DFT results

Q: What does r2SCAN+rVV10 give for Y₄MgAg₃ [Im3̄m]?
A: The charge-current spin polarization P_j (majority spin positive) is 0.00 %, the rms Fermi velocity is 3.45 10⁵ m/s, the lowest intraband plasma frequency over all polarization directions is 3.14 eV, the ρ × λ is 19.9 10⁻¹⁶ Ω m², the minimum ρλ over the transport axes is 19.9 10⁻¹⁶ Ω m² and the highest ρλ among the transport axes is 19.9 10⁻¹⁶ Ω m².

Q: What does the RPA on the rivals' mixture (on r2SCAN's orbitals) give for NiGe(BO₃)₂ [R3̄]?
A: The RPA energy with respect to decomposition products is -8 meV atom⁻¹.

Q: What does HSE06+D3 give for ZnAlNOF₆ [Pnma]?
A: The volume is 12 Å^3/atom.

Task: estimate the r2SCAN+rVV10 result for SnGeTe₂ [Pmc2₁].
Answer: E_form -0.1 eV/atom

Q: What does r2SCAN+rVV10 give for PdBi [Cmcm]?
A: The volume is 21 Å^3/atom.
As measured, PdBi (P63/mmc) has a volume of 22.04 Å³/atom (diffraction).

Q: What does r2SCAN+rVV10 give for K₂NaSbSeS₃ [P2₁]?
A: The net magnetization is 0.0 μB/atom.

Q: What does time-dependent LDA give for wurtzite aluminium phosphide?
A: The main EELS peak energy (TDDFT) is 16.6 eV.

Task: estimate the isotropic Eliashberg theory in PBEsol result for TiNb3 [Immm].
Answer: isotropic Migdal–Eliashberg critical temperature 17.0 K
When Nb0.75Ti0.25 (alloy, bcc, Im-3m) is measured, the superconducting temperature is 10 K.

Q: What does DFT-r2SCAN give for Ba₄Ir₃O₁₀ [Cmce] (remark: the magnetic order is undecided)?
A: The maximum on-site magnetic moment is 0.21 μ_B, the magnetization is 0.05 T, the abs(P(E_F)) is 97 % and the lowest energy among non-FM spin configurations, referenced to FM is 0.0 meV per magnetic atom.

Task: estimate the DFT-r2SCAN result for the (101̄) face of CsNb₃Se₃ [P2₁/m].
Answer: vacuum work function 3.2 eV

Q: What does r2SCAN+rVV10 give for PdPtSe3 [P2/c]?
A: The net magnetization is 0.0 μB/atom.

Q: What does DFT-r2SCAN give for ScGaO₃ [R3c]?
A: The volume is 11 Å^3/atom.

Q: What does r2SCAN, at 300 K with vibrations give for MgBeO₂ [I4̄2d]?
A: The equilibrium volume at 300 K (r2SCAN + phonons) is 9.15 Å^3/atom.

Task: estimate the DFT-r2SCAN result for ε-dititanium nitride.
Answer: shear elastic modulus 123 GPa and Young's modulus of elasticity 310 GPa

Q: What does DFT-r2SCAN give for Mg₂CoH₆ [P6₃mc]?
A: The reflectance difference between polarizations at 555 nm is 10 points.

Task: estimate the DFT-r2SCAN result for the (112̄0) face of GaAl₄As₅ [R3m].
Answer: IP 5.5 eV

Task: estimate the r2SCAN+rVV10 result for LiBa₂InTe₃ [P6₃mc].
Answer: shear elastic modulus 16 GPa and Young's modulus of elasticity 40 GPa

Task: estimate the DFT-r2SCAN result for Ba₄SrO₅ [I4/m].
Answer: conduction-band density of states effective mass 1.10 m₀, density of states effective mass of holes m_dh 2.43 m₀, smallest splitting between the lowest and next conduction bands near the conduction band minimum 0.61 eV, effective electron mass m_n* in the direction of lowest mass 0.51 m₀, heaviest principal electron mass 0.57 m₀ and energy separation between the CBM and the opposite-spin conduction band edge 0.00 eV

Q: What does DFT-r2SCAN give for Cu₃Al [C2/m]?
A: The 300 K resistivity of 8-nm-wide square nanowires from r2SCAN, corrected for spin-orbit interaction where applicable is 15.2 μΩ·cm, the Drude relaxation time at 300 K (r2SCAN, with any spin-orbit correction) is 16.5 fs, the Ziman resistivity ρ_e-ph at T = 77 K (r²SCAN plus SOC correction, if any) is 0.71 μΩ·cm, the bare plasma frequency from the r2SCAN functional, after any correction for spin-orbit effects is 7.68 eV, the relative increase in electron-phonon resistivity with temperature at 300 K in r²SCAN (spin-orbit correction included, if any) is 0.372 % per K and the ratio of worst-direction to best-direction resistivity in r2SCAN, after any SOC correction is 1.34.

Q: What does DFT-HSE06 give for CaCdSe₂ [R3̄m]?
A: The theoretical bandgap energy is 2.6 eV.

Q: What does perturbation theory (r2SCAN) give for Ag₂CdP₈ [P2₁/c] (temperature: 300, bands: hse06, carriers: holes, doping: 19)?
A: The ε_∞ (AMSET input) is 12.1.

Task: estimate the r2SCAN+rVV10 result for SiSF₈ [R3].
Answer: shear elastic modulus 2 GPa and Young's modulus of elasticity 6 GPa

Task: estimate the r2SCAN+U, with HSE06's ε∞ result for Na₄MgFe₃(PO₄)₄ [P1̄].
Answer: highest Γ-point phonon frequency including LO–TO splitting 1161 cm-1 and polar coupling factor 1/ε(∞) − 1/ε(0) 0.275

Task: estimate the DFT-HSE06 result for Ra₂HfO₄ [I4/mmm].
Answer: theoretical E_g (direct) 4.98 eV, mass density 9.38 g/cm3 and E_hull (compound itself excluded from the hull) -15 meV atom⁻¹